First-principles data

Crystal  Space group  System  Theory  Remark  Result  measured
CaCuAs  P-6m2, hexagonal  -  DFT-HSE06  -  E_form -0.89 eV/atom  -
ordered GeSe₀.₅Te₀.₅  Pmn2₁, orthorhombic  -  mTASK  -  electron effective mass m* 0.31 m₀  -
RuInS4  P21/c  -  DFT (LDA)  -  DOS within ~0.4 eV of EF 0.477 states/eV per atom  -
hexagonal FeGe  -  -  HSEsol  -  V/N 14.9 A^3/atom  FeGe (P213): volume = 12.89 Å³/atom (diffraction)
MgCu₂SiSe₄  I-42m, tetragonal  -  r²SCAN0  -  calculated energy band gap 3.04 eV  -
InScN2  P-3m1  P-3m1 order with 50% unlike pairs  r²SCAN+rVV10  -  V/N 14.0 A^3/atom  -
Ruddlesden–Popper Sr₃Ti₂O₇  -  ε_biax = +0.75% in the (100) plane  MACE-MPA-0+D3(BJ) (machine-learned potential)  -  V/N 13.1 A^3/atom  unstrained Sr3Ti2O7 (I4/mmm): volume = 12.92 Å³/atom (diffraction)
C₁₀H₁₂Br₂CuN₄O₂  P-1, triclinic  at a pressure of 4 GPa  rVV10  -  V/N 9.1 A^3/atom  C10H12Br2CuN4O2 (P-1) at ambient pressure: volume = 10.84 Å³/atom (123 K, diffraction)
Co₂Pd₂Ni₃  Cm, monoclinic  +3% [010]/[100] shear strain  DFT-r2SCAN  -  DOS within ~0.2 eV of EF 0.883 states/eV per atom; electron spin polarization in an energy window around EF -72.59 %; maximum local spin moment 2.071 μ_B  -
NiAg₂CuSn₄  C2/m, monoclinic  -  SevenNet-l3i5 (machine-learned potential)  without LO-TO splitting  top zone-centre optical mode 184 cm-1  -
Hf2Pt2S3Se5  P3m1  -  HLE17  -  calculated energy band gap 0.40 eV  -
AlPGeS  P3m1, trigonal  lattice fixed to that of AlPSiS  HSE06+D3  -  mean nearest-neighbor separation 2.298 Å; mean distance between the germanium site and the 4 closest atoms 2.351 Å  -
MgZn₃Hg₂Te₆  C2, monoclinic  -  PET-OMat-S (machine-learned potential)  -  E_form -0.43 eV/atom  -
KGdTe₂  R-3m, rhombohedral  -  ωB97X  -  net spin moment 1.75 μ_B/atom  -
VTe₂  R3m, rhombohedral  at a pressure of 0.5 GPa  rev-vdW-DF2  -  volume change -1.363 %  -
Ti3IrCu2Al3  P-62m  at 12 GPa  DFT-r2SCAN  -  V/N 14.1 A^3/atom  -
Ta₃SnC  Cmcm, orthorhombic  -  MACE-MPA-0 (machine-learned potential)  -  lowest ω_opt(Γ) (< 0 if imaginary) 69.07 cm-1  -
LuScO₃  R3c, rhombohedral  -  TASK  -  electron effective mass m* 1.99 m₀  -
MnSe  P-3m1, trigonal  -  rev-vdW-DF2  -  maximum local spin moment 3.645 μ_B; median of the optical transition energies 2.949 eV  -
BS  Fmm2  -  r²SCAN+rVV10  -  theoretical density 2.570 g/cc; mean nearest-neighbor separation 1.834 Å; unit-cell parameter a 3.035 Å; lattice constant b 13.91 Å; cell parameter along the c axis 5.250 Å; mean distance between the sulfur site and the 3 closest atoms 1.944 Å  -
VMnFeGa  F-43m  +3.6% uniaxial strain along [111], other dimensions held  DFT-PBEsol  -  mean nearest-neighbor separation 2.469 Å; shortest Mn nearest-neighbour distance 2.468 Å; longest Mn bond length in the first coordination shell 2.564 Å  -
VRuGa  P6₃/mmc, hexagonal  -  rMS-RPBEl  -  E_form -0.33 eV/atom  -
FeAgO₄  I-4, tetragonal  -  DFT-PBEsol  -  net spin moment 0.17 μ_B/atom  -
LuMn₆Se₈  Fm-3m, cubic  +2% uniaxial deformation along [111]  PBEsol+DMFT  not the ground state  largest paramagnetic-state d-shell local moment at long times 4.263 μ_B; instantaneous d-shell moment (maximum over sites) 4.328 μ_B  -
InGa2BSb4  R3m  at 4 GPa  DFT-HSE06  -  calculated energy band gap 0.00 eV  -
SrCu₂O₄  I4₁/a, tetragonal  -  DFT-PBEsol  -  median of the optical transition energies 2.519 eV  -
Ni₃Co₂  C2/c, monoclinic  -  DFT-r2SCAN  -  calculated energy band gap 0.00 eV  -
MgCo₂Pb  P4/mmm, tetragonal  lattice fixed to that of MgCo₂Sn  DFT-PBEsol  -  bulk modulus B0 167 GPa  -
TiSn₂S₅Se  Cm, monoclinic  -  HSE06+D3  doubtful  orientationally averaged effective hole mass (harmonic average) 0.420 m₀  -
NaAg₃HfTe₄  P-43m, cubic  +2.4% uniaxial deformation along [001]  DFT-HSE06  -  calculated energy band gap 2.34 eV  -
LiNi₄Sb₂  R-3m, rhombohedral  -  DFT-r2SCAN  -  V/N 15.9 A^3/atom  -
Ba₂Zn₂Sn  C2/c, monoclinic  -  DFT-r2SCAN  -  DOS within ~0.2 eV of EF 0.599 states/eV per atom  -